DFT results

formula; symmetry; experimental value; method; G_iso [GPa]; Young's modulus of a randomly oriented polycrystal [GPa]; polycrystalline Poisson's ratio ν; stiffness matrix element C11 [GPa]; stiffness matrix element C12 [GPa]; stiffness matrix element C13 [GPa]
orthorhombic perovskite NaOsO3; -; -; DFT-LDA; 95.5; 241; 0.263; 307; 70.9; 163
bütschliite K2Ca(CO3)2; -; -; r2SCANh; 24.5; 63.8; 0.301; 130; 41.1; 32.4
diamond cubic elemental silicon; Fd-3m; shear modulus 64.5 GPa, Young's modulus 161 GPa (polycrystal, polysilicon), Poisson's ratio 0.28 (cubic), C11 166 GPa (single crystal, 300 K), C12 63.9 GPa (diamond cubic, single crystal, 300 K, picosecond acoustics phonon imaging), C13 67.4 GPa (single crystal, sample axes, axes 1 and 2 not cube axes, laser ultrasonics group velocity); rVV10; 63.2; 152; 0.204; 150; 53.7; 53.7
NaCl-type potassium bromide; -; shear modulus 7.2 GPa (rocksalt), Young's modulus 26.9 GPa (cubic, single crystal), Poisson's ratio 0.3 (rocksalt), C11 34.68 GPa (NaCl type, single crystal, 298 K, adiabatic), C12 5.8 GPa (cubic, single crystal, 298 K); HSEsol; 8.49; 21.6; 0.273; 37.8; 4.9; 4.9
half-Heusler titanium cobalt antimonide; -; Young's modulus 196 GPa (half-Heusler, polycrystal, spark plasma sintered, PEM); r2SCAN+D3; 88.4; 224; 0.267; 301; 90.3; 90.3
LiF; Fm-3m; shear modulus 48.8 GPa, Young's modulus 110 GPa, Poisson's ratio 0.225, C11 119 GPa (single crystal, 298 K), C12 47.67 GPa (NaCl type, single crystal, 298 K, adiabatic); BLYP; 43.5; 107; 0.231; 102; 48.7; 48.7
CuSe3Br; Pmna; -; revPBE+D3; 18.1; 45.1; 0.249; 78.1; 12.6; 27.2
Cu3SbSe4; I-42m; shear modulus 19 GPa (298 K), Young's modulus 53 GPa (298 K), Poisson's ratio 0.3 (polycrystal, 96.6% dense, 295 K, from measured sound velocities); HSE06 hybrid DFT; 26.4; 68.9; 0.306; 79.7; 48.7; 48.5
cubic perovskite barium zirconium oxide; -; shear modulus 97.2 GPa (polycrystal, 96% dense, 298 K), Young's modulus 243 GPa, Poisson's ratio 0.31; optB88-vdW; 96.4; 240; 0.244; 308; 81.0; 81.0
praseodymium orthoaluminate (PrAlO3); R-3c; -; optB88-vdW; 118; 294; 0.246; 352; 128; 93.8
K2NiF4-type SRO214; -; shear modulus 66.79 GPa (single crystal, 295 K), C11 232 GPa (single crystal, 300 K, resonant ultrasound spectroscopy), C12 106 GPa (single crystal, 300 K, resonant ultrasound spectroscopy), C13 85 GPa (tetragonal layered perovskite, single crystal, 4 K, resonant ultrasound spectroscopy); BEEF-vdW; 64.1; 164; 0.278; 227; 83.9; 69.2
thallium arsenic selenide (Tl3AsSe3); R3m; C11 33.9 GPa (acoustic velocity); optB86b-vdW; 7.27; 19.8; 0.358; 31.8; 17.1; 19.7
rhombohedral dibismuth tritelluride; -; shear modulus 18 GPa (polycrystal, 300 K, resonant ultrasound), Young's modulus 32 GPa, C11 68.47 GPa (single crystal, 300 K), C12 21.77 GPa (single crystal, 300 K), C13 27.04 GPa (single crystal, 300 K, sound velocity); MS2; 13.1; 30.4; 0.164; 58.7; 13.9; 7.4
hexagonal lanthanum(III) oxide; -; -; revPBE+D3; 41.4; 111; 0.341; 203; 122; 80.6
Ni3Sn4; C2/m; shear modulus 50 GPa (293 K, from Young's modulus and Poisson's ratio measured in compression), Young's modulus 133.3 GPa (298 K), Poisson's ratio 0.33 (static compression test); LAK; 49.0; 125; 0.277; 174; 55.4; 55.8
TbB4; P4/mbm; -; optB86b-vdW; 147; 348; 0.184; 449; 80.9; 38.8